Within r2SCAN+rVV10, Rb2HgSnTe4 [I-42m] is found to have a volume of 35.8 Å^3/atom. Experiment gives Rb2HgSnTe4 (I-42m) a volume of 35.31 Å³/atom (100 K, diffraction).
Hf3TiSn4O12 [Pm] was studied in r2SCANh, where its volume equals 13.9 Å^3/atom.
Within r2SCAN+rVV10, CsAg2Te3 [P21/m] is found to have a volume of 33.7 Å^3/atom.
SrCu2As2 [I4/mmm] was studied in PBEsol, where its volume equals 18.4 Å^3/atom.
Within r2SCAN+rVV10, Sc3Co2In4 [P-6] is found to have a volume of 18.9 Å^3/atom.
Within r2SCAN, Pd3Zn4 [Immm] is found to have a volume of 13.9 Å^3/atom.
Ba2AuInO4 [P4/mmm] was studied in r2SCAN, where its volume equals 18.6 Å^3/atom.
Ga2SiTe [I-42d] was studied in HSEsol, where its volume equals 25.2 Å^3/atom.
Within r2SCAN, AcAlO3 [Pm-3m] is found to have a volume of 11.5 Å^3/atom.
Within r2SCAN, LuVO3 [Pnma] is found to have a volume of 10.9 Å^3/atom.
Within r2SCAN+rVV10, SrYScTe4 [P2/m] is found to have a volume of 34.2 Å^3/atom.
La5Mo2O12 [C2] was studied in r2SCAN+U, where its volume equals 15.5 Å^3/atom.
Gd3Cu3Sb4 [I-43d] was studied in r2SCAN, where its volume equals 22.2 Å^3/atom.
CsNdO2 [P63/mmc] was studied in r2SCAN, where its volume equals 20.2 Å^3/atom. Experimentally, it has a volume of 20.03 Å³/atom (diffraction).
Within r2SCAN, Li8Cd3 [R-3m] is found to have a volume of 18.3 Å^3/atom.
Within r2SCAN, A-site-ordered perovskite LaCu3Cr4O12 is found to have a volume of 9.7 Å^3/atom.
Within r2SCAN+U, Cu3ZnV4O14 [P1] is found to have a volume of 13.3 Å^3/atom.
Within r2SCAN, CaPbTe2 [R-3m] is found to have a volume of 34.0 Å^3/atom.
Cu2MgSiS4 [I-42m] was studied in r2SCAN, where its volume equals 18.6 Å^3/atom. When Cu2MgSiS4 (Pmn21) is measured, the volume is 18.83 Å³/atom (293 K, diffraction).
LaGaTeO6 [P312] was studied in r2SCAN, where its volume equals 13.4 Å^3/atom.
LiLaCl4 [I4_1/a] was studied in r2SCAN+rVV10, where its volume equals 24.4 Å^3/atom.
Within PBEsol, Pb3GeO5 [P2_1] is found to have a volume of 16.7 Å^3/atom. Experimentally, it has a volume of 16.69 Å³/atom (diffraction).
Within HSE06, CuPt-ordered InGaP2 [R3m] is found to have a volume of 23.0 Å^3/atom.
AgTaWO6 [R3] was studied in r2SCAN+rVV10, where its volume equals 12.7 Å^3/atom.
Within r2SCAN, CaAu4Si2 [Cmmm] is found to have a volume of 18.6 Å^3/atom.
Within r2SCAN+rVV10, CuZn5 [P-62m] is found to have a volume of 13.2 Å^3/atom.
Within r2SCAN+rVV10, ReTe2 [P-1] is found to have a volume of 26.1 Å^3/atom.
Mg2GaCr3S8 [R-3m] was studied in r2SCAN, where its volume equals 19.0 Å^3/atom.
Within r2SCAN+rVV10, Ga3O3(PO4) [R3m] is found to have a volume of 11.0 Å^3/atom. Experiment gives it a volume of 10.98 Å³/atom (293 K, diffraction).
Ca3Pb2O7 [Cmc2_1] was studied in r2SCANh, where its volume equals 14.0 Å^3/atom.
Within PBEsol, HfNi12Zn3 [Im-3m] is found to have a volume of 11.3 Å^3/atom.
Hf2CuGe4 [Cmcm] was studied in LDA, where its volume equals 16.0 Å^3/atom. Experimentally, Hf2CuGe4 (Cmcm) has a volume of 16.57 Å³/atom (diffraction).